GdCo3B2 in P6/mmm, -3% uniaxial strain along [0001] | GGA-PBEsol | net magnetization 1.16 μ_B/atom; vs measured: unstrained GdCo3B2 (P6/mmm): saturation moment per atom = 1.09 μB (magnetization at 4.2 K up to 7 T)
GaAl2As3 in Imm2, +2% biaxial strain in the (001) plane | GGA-PBEsol | calculated direct band gap 1.076 eV
YGaAl2N4 in C2/m, on the lattice of YScAl2N4 | GGA-PBEsol | average distance from each atom to its closest neighbor 2.067 Å | avg. NN distance at the Ga site (6 neighbors) 2.203 Å
PtPdSi2 in P4/mmm | WC | electronic density of states near the Fermi level (within about 0.2 eV) 0.370 states/eV per atom | mean magnitude of the group velocity on the Fermi surface 8.108 10⁵ m/s
MnAs in P6_3/mmc | GGA-PBEsol | electronic density of states near the Fermi level (within about 0.2 eV) 0.730 states/eV per atom | mean magnitude of the group velocity on the Fermi surface 3.324 10⁵ m/s | spin polarization around the Fermi energy -16.19 % | largest local magnetic moment (spin contribution) 2.486 μB; vs measured: ordered moment = 2.7 μB (NiAs type, powder, for Mn, 293 K, magnetic form factor extrapolated to zero scattering vector, neutron diffraction)
MnFePtPd in Cmmm, +2% biaxial strain in the (001) plane, other dimensions held | GGA-PBEsol | net magnetization 1.84 μ_B/atom
HfSnGeSi3N8 in Pm, at 3 GPa | PET-MAD-S 1.6 (machine-learned potential) | volume per atom 12.3 A^3/atom
SnPtSe4, two-dimensional crystal, +1% biaxial strain in its plane | r2SCAN meta-GGA | lowest q = 0 optical phonon frequency ν_opt (minus sign if imaginary) 83.28 cm^-1
Al4PAs2Sb in Cm | PET-OMat-S (machine-learned potential) | compression modulus 64 GPa
Nb2WMoSe8 in Imm2, -4.5% biaxial strain in the (010) plane | PBE+D3(BJ) (remark: doubtful) | electronic density of states near the Fermi level (within about 0.4 eV) 0.467 states/eV per atom
SnIn2Se4 in I-4m2 | GGA-PBEsol | electronic density of states near the Fermi level (within about 0.2 eV) 0.261 states/eV per atom
TaSbV2O10 in P4 | SevenNet-l3i5 (machine-learned potential) (remark: doubtful) | lowest q = 0 optical phonon frequency ν_opt (minus sign if imaginary) 19.32 cm^-1
face-centered cubic Co, spins ferromagnetic | TPSS | electronic DOS g(EF) 1.099 states/eV per atom | mean magnitude of the group velocity on the Fermi surface 3.849 10⁵ m/s | spin polarization around the Fermi energy -75.56 % | largest local magnetic moment (spin contribution) 1.805 μB; vs measured: Co (cubic close-packed (fcc), nanocrystalline, Fm-3m): ordered moment = 1.8 μB (film, 21.6 nm, for Co, 300 K, SQUID magnetometry)
GeBiSbTe4 in R3m | rVV10 (remark: doubtful: the gap is so narrow that the bands may be crossed or inverted) | calculated VBM–CBM gap 0.02 eV; vs measured: GeBiSbTe4 (trigonal, R-3m): band gap = 0.2 eV
GeSi3C in R3m, +2.4% biaxial strain in the (0001) plane | rev-vdW-DF2 | electronic density of states near the Fermi level (within about 0.2 eV) 0.052 states/eV per atom | strain energy per atom 11.97 meV atom⁻¹ | mean in-plane stress (negative in compression) 4.603 GPa
Nb2Se5 in Pbam | MACE-MPA-0 (machine-learned potential) | compression modulus 7 GPa
ordered Ga0.5Al0.5P in R3m, at 0.5 GPa | GGA-PBE | volume per atom 20.8 A^3/atom
beta-Ti | GGA-PBE (remark: doubtful: the cell is unstable against strain in DFT) | elastic tensor component C11 91.69 GPa | elastic tensor component C12 115.9 GPa | elastic tensor component C44 40.41 GPa
ZrNiAl in P-62m, -4.5% biaxial strain in the (0001) plane | GGA-PBEsol | εzz (z normal to the (0001) plane) 8.587 %
ordered HgS0.5Te0.5 in P3m1, +0.5% biaxial strain in the (0001) plane | PET-OMat-S (machine-learned potential) | lowest q = 0 optical phonon frequency ν_opt (minus sign if imaginary) 18.11 cm^-1
AlNbO4 in P-4m2 | revPBE (remark: doubtful) | average electron effective mass 0.70 mₑ
HfSnS4 in P-3m1, +0.8% uniaxial strain along [11-20] | r²SCAN+D3(BJ) | volume per atom 22.7 A^3/atom
ordered W0.5Mo0.5S2, two-dimensional crystal | GGA-PBE | IP 5.84 eV
Hf3Zr5N8 in P-6m2, +0.75% uniaxial strain along [0001] | DFT-LDA | calculated VBM–CBM gap 0.00 eV